Calculated properties

According to MACE-MPA-0 (machine-learned potential), orthorhombic Fe4PtPdNi2 in Cmmm has a ΔEf of -0.1 eV per atom.
At the HSE12s level, trigonal SrCa2Te3 in P-3m1 shows a lowest photon energy hν with α ≥ 10 μm⁻¹ of 3.444 eV, an optical reflectance for 589 nm light of 18.87 %, a refractive index n (λ = 589 nm) of 2.536, an imaginary refractive index (589 nm) of 0.000, a refractive index n (λ = 193 nm) of 1.974 and an imaginary refractive index (193 nm) of 2.030.
According to PBEsol, tetragonal Cd2SiTe4 in I-42m (on the lattice of Hg2SiTe4) has a Hill-averaged shear modulus GH of 12.20 GPa, an E_VRH of 31.72 GPa, an elastic constant C11 of 41.56 GPa, an elastic constant C12 of 13.87 GPa and an elastic constant C13 of 23.33 GPa.
According to N12, tetragonal Bi2O2Se in I4/mmm has a theoretical band gap of 0.4 eV.
At the r2SCAN+D3(BJ) level, triclinic C34H26 in P-1 (at 1 GPa) shows an average volume per atom of 9 A^3/atom. Measurements on C34H26 (P-1) at ambient pressure find a volume of 10.18 Å³/atom (293 K, diffraction).
At the r2SCANh level, monoclinic C5H10N2Se2 in C2/c shows a theoretical band gap of 3.6 eV.
At the PBEsol level, orthorhombic La2S2Te in Immm shows a ΔEf of -1.9 eV per atom.
According to HSE06+D3, C6H4F4Cl2N2 in P-1 (remark: doubtful) has a direction-averaged hole mass mh (harmonic mean) of 2.403 m0.